Simulation summary

Formula  Symmetry  Case  Functional  Remark  Result  experimental value
rock-salt rubidium fluoride  -  -  MACE-MPA-0+D3(BJ) (machine-learned potential)  -  mean atomic volume 22 Å³ per atom  volume 22.43 Å³/atom (diffraction)
FeCoPtNi  Pmmm, orthorhombic  (001) biaxial strain, ε = +0.8%  GGA-PBE  -  density of states within about 0.2 eV of the Fermi energy 0.718 states/eV per atom; ⟨vF⟩ 3.338 10⁵ m/s; spin polarization near the Fermi level -52.26 %; highest spin magnetic moment among all atomic sites 2.916 Bohr magnetons; strain-induced change in total energy 1.528 meV/atom; direction-averaged in-plane stress σip (positive for tension) 2.461 GPa  -
cubic tungsten trioxide  -  -  HSE  -  theoretical minimum direct band gap 2.756 eV  WO3 (P21/c): smallest direct gap 3.5 eV (direct optical gap, photoelectrochemical)
Au3CuSn4  P2/m, monoclinic  -  PW91  -  density of states within about 0.2 eV of the Fermi energy 0.337 states/eV per atom  -
WS3 (tungsten trisulfide)  Imma, orthorhombic  +2% (010) biaxial strain, out-of-plane dimension fixed  GGA-PBEsol  -  average nearest-neighbor distance ⟨dNN⟩ 2.308 angstrom; distance from tungsten to the closest atom in its first coordination shell 2.330 angstrom; longest W bond length in the first coordination shell 2.387 angstrom  -
CsCl-type VMn  -  -  LDA  -  isotropic Poisson ratio (VRH) 0.300; isotropic aggregate VP 7.602 km s⁻¹; speed of sound (shear waves, polycrystal) 4.063 km s⁻¹; elastic-constant Debye temperature TD 605.4 K  -
α-quartz silica  -  uniaxial [1-100] strain of -3%  GGA-PBEsol  -  strain-induced change in total energy 2.976 meV/atom; tension-positive uniaxial stress -2.108 GPa  -
InGaSe2  R3m  -  PBE+D3(BJ)  without LO-TO splitting  top zone-centre optical mode 263 cm⁻¹  -
Cu2CdSnO4  I4mm, tetragonal  at 15 GPa  r2SCAN+D3(BJ)  -  theoretical band-gap energy 0.0 eV  -
Si2CGe  R3m, rhombohedral  uniaxial [0001] strain of +3%  LDA  -  D(EF) 0.221 states/eV per atom; strain-induced change in total energy 9.094 meV/atom; tension-positive uniaxial stress 6.791 GPa  -
ordered Zr0.5Ti0.5N  P-6m2, hexagonal  -  rSCAN  -  density of states within about 0.2 eV of the Fermi energy 0.279 states/eV per atom  -
LaSb2As3  P-6m2, hexagonal  +1.5% (10-10) biaxial strain, out-of-plane dimension fixed  r²SCAN  -  average nearest-neighbor distance ⟨dNN⟩ 2.969 angstrom; distance from arsenic to the closest atom in its first coordination shell 2.930 angstrom; longest As bond length in the first coordination shell 3.105 angstrom  -